Calculated properties

crystal; space group; system; method; remark; result; experiment
AgPS; Pnma; interstitial rhodium (Rh_i); r2SCAN, against HSE06's band edges; -; "donor transition level below the conduction band minimum 0.74 eV; E_A − E_V 0.67 eV; deepest defect energy level (above the VBM or below the CBM, whichever is closer) 0.22 eV"; -
La4F; P-43m; no spin; r2SCAN meta-GGA; -; ΔH_f -1.0 eV per atom; -
Ba7YAl16O32; P1; -; r2SCAN0; the magnetic order is undecided; "maximum local magnetic moment 0.17 Bohr magnetons; magnetisation μ_0M 0.01 T"; -
Nd4Cu2O7; C2/m; -; HSE06 hybrid DFT; 4f levels left out; "computed lowest direct bandgap 3.54 eV; computed band-gap energy (incl. SOC) 3.19 eV"; -
Mg2GaSbN4; Pmn21; -; HSE06 hybrid DFT; with spin-orbit coupling; ΔE vs. competing phases 33 meV atom⁻¹; -
Cd2GeSiN4; I-4; -; r2SCAN meta-GGA; -; "high-frequency relative permittivity used in polaron modelling 5.68; static dielectric constant used in the polaron calculation 11.2; average energy of the polar LO modes 72 meV"; -
Nb2MoB2; P4/mbm; -; r2SCAN meta-GGA; -; "D_calc 8.24 g/cm^3; ΔE vs. competing phases -40 meV atom⁻¹; energy of cohesion 6.87 eV per atom; DOS(E_F) 0.26 per eV per atom"; -
Co4Pt5; I4/mmm; -; r2SCAN meta-GGA; -; "D_calc 16.50 g/cm^3; ΔE vs. competing phases 49 meV atom⁻¹; energy of cohesion 5.35 eV per atom; DOS(E_F) 0.73 per eV per atom"; -
Y4GaN3; P63/mmc; -; r2SCAN+rVV10; -; "D_calc 5.69 g/cm^3; ΔE vs. competing phases 84 meV atom⁻¹; energy of cohesion 5.99 eV per atom; DOS(E_F) 0.22 per eV per atom"; -
V2GeN; P63/mmc; -; GGA-PBEsol; -; ΔH_f -0.9 eV per atom; -
La5Sb3; P63/mcm; (11-20) surface; r2SCAN+rVV10; -; work function 2.9 eV; -
Dy3Co3Cu; Cmcm; -; r2SCAN meta-GGA; 4f moments left out; "maximum local magnetic moment 1.44 Bohr magnetons; magnetisation μ_0M 0.00 T; abs(P(E_F)) 0.00 %; magnetic energy difference ΔE = E_other − E_FM (lowest-energy other order) -46 meV per magnetic atom"; -
CuNbO3F; P-1; -; r2SCAN meta-GGA; -; "maximum local magnetic moment 0.69 Bohr magnetons; magnetisation μ_0M 0.00 T; magnetic energy difference ΔE = E_other − E_FM (lowest-energy other order) -3 meV per magnetic atom"; -
NaNi6Ge4; P-6m2; -; r2SCAN meta-GGA; -; "G 51 GPa; modulus of elasticity 137 GPa"; -
CdInAsS; R3m; -; r2SCANh; -; ΔH_f -0.6 eV per atom; -
Li2CdSnSe4; I-42m; -; r2SCAN+rVV10; -; cell volume per atom 26 Å3/atom; Li2CdSnSe4 (Pna21): volume = 25.80 Å³/atom (293 K, diffraction)